Computed values

formula, symmetry, case, measured, functional, cell volume per atom [Å3/atom]
rhombohedral NiPd2Cu3P6, "R-3, no. 148", -, -, r2SCAN, 14.5
tetragonal Ir2Ni2GeSi, "P4mm, no. 99", -, -, PBEsol, 12.6
monoclinic La2TeSeS, "P2/m, no. 10", -, -, SCAN+rVV10, 33.8
orthorhombic GaAlAs2, "Pmc2_1, no. 26", -, -, PBEsol, 22.7
orthorhombic GaInPSb, "I2_12_12_1, no. 24", -, -, r2SCAN, 27.1
trigonal Sc2InAlN4, "P3m1, no. 156", -, -, SCAN+rVV10, 13.6
monoclinic Sb2S3, "P2_1/c, no. 14", +1.6% biaxial strain parallel to (010), "unstrained Sb2S3 (Pnma): volume 24.38 Å³/atom (293 K, diffraction)", rVV10, 27.2
monoclinic AlVO4, "P2/c, no. 13", -, -, WC, 9.2
trigonal Li3YSc2S3Te3, "P31m, no. 157", -1.6% biaxial strain parallel to (10-10), -, r2SCAN, 24.3
Ni5Sn, Cmmm, -, -, HSE06, 11.8
MgScIrRh, F-43m, -, -, r2SCAN, 15.7
ScGaAl2N4, Pmm2, -1% biaxial strain in the (001) plane, -, PET-OMAD-S (machine-learned potential), 11.5